At the HSE level, CsBiF4 [R-3m] shows a calculated energy band gap of 6.08 eV.

According to HSE, PdCs2Cl2F4 [I4/mmm, no. 139] has a calculated energy band gap of 2.94 eV.

According to r²SCAN, HfB6 [Pm-3m, no. 221] has a calculated energy band gap of 0.00 eV.

At the HSE level, ordered Rb0.5K0.5NbO3 [Imm2, no. 44] shows a calculated energy band gap of 3.80 eV.

At the HSE level, CuRe2O8 [C2/m] shows a calculated energy band gap of 4.10 eV.

At the HSE level, Pb3SiO5 [P1] shows a calculated energy band gap of 3.27 eV.

At the HSE level, Os2RaO6 [P-1, no. 2] shows a calculated energy band gap of 1.57 eV.

At the DD-r2SCANH with spin-orbit coupling level, BaMg(BO3)F [P-6c2] shows a calculated energy band gap of 8.03 eV.

At the HSE level, Sc4PtTe5 [C2/m, no. 12] shows a calculated energy band gap of 0.00 eV.

At the vdW-DF3-opt2 level, LaCO [C2/m, no. 12] shows a calculated energy band gap of 2.96 eV.

According to r2SCAN+U, NiMg3O4 [C2/c, no. 15] has a calculated energy band gap of 4.08 eV.

According to r2SCAN+U+rVV10, MoCs2Br2Cl4 [I4/mmm, no. 139] has a calculated energy band gap of 1.18 eV.

According to GGA-PBE, AuTe2I [Pmma, no. 51] has a calculated energy band gap of 0.00 eV.

According to HSE, Au2O4B [C2/m, no. 12] has a calculated energy band gap of 2.38 eV.

According to HSE, Hg2AgBr5 [Cm, no. 8] has a calculated energy band gap of 1.69 eV.

According to HSE, Cs3SbS4 [I-43m] has a calculated energy band gap of 3.38 eV.

According to r²SCAN, Ru2Ca2NaSi2 [I4/mmm, no. 139] has a calculated energy band gap of 0.00 eV.

According to HSE, AuBaBr [Pnma, no. 62] has a calculated energy band gap of 1.04 eV.

According to r²SCAN, CdLa2Li [Fm-3m, no. 225] has a calculated energy band gap of 0.00 eV.

According to HSE, WTl2O4 [I4/mmm, no. 139] has a calculated energy band gap of 1.11 eV.

According to r²SCAN, NaMnZnSb2 [P3m1] has a calculated energy band gap of 0.00 eV.

According to PBE0, AlLiNa2F6 [Fm-3m, no. 225] has a calculated energy band gap of 9.80 eV.

At the GW (G0W0@HSE06) level, VAgRb2S4 [Fddd, no. 70] (start: HSE06) shows a calculated energy band gap of 2.93 eV.

According to HSE, Pt3Cs2O4 [Fmmm, no. 69] has a calculated energy band gap of 2.53 eV.

According to HSE, BeMgH4 [I-4, no. 82] has a calculated energy band gap of 5.56 eV.

According to HSE, TiMgH4 [P4/mmm, no. 123] has a calculated energy band gap of 0.19 eV.

At the HSEsol level, BaLi2SiSe4 [Ama2, no. 40] shows a calculated energy band gap of 3.50 eV. In experiments on BaLi2SiSe4 (tetragonal, I-42m), the band gap is 2.47 eV.

According to HSE, W2ScO6 [P42/mnm, no. 136] has a calculated energy band gap of 0.00 eV.

According to r²SCAN, BiCs3 [Pm-3m, no. 221] has a calculated energy band gap of 0.00 eV. In experiments on BiCs3 (phase not stated), the band gap is 0.5 eV.

According to r²SCAN, YNaS2 [C2/m, no. 12] has a calculated energy band gap of 2.59 eV. When YNaS2 (R-3m) is measured, the band gap is 4.01 eV (doped, band edge in photoluminescence excitation).

According to DD-r2SCANH, Mg(SO3F)2·2H2O [P-1, no. 2] has a calculated energy band gap of 11.09 eV.

At the HSE level, Hf5Sn2Te2S10 [C2/m] shows a calculated energy band gap of 1.20 eV.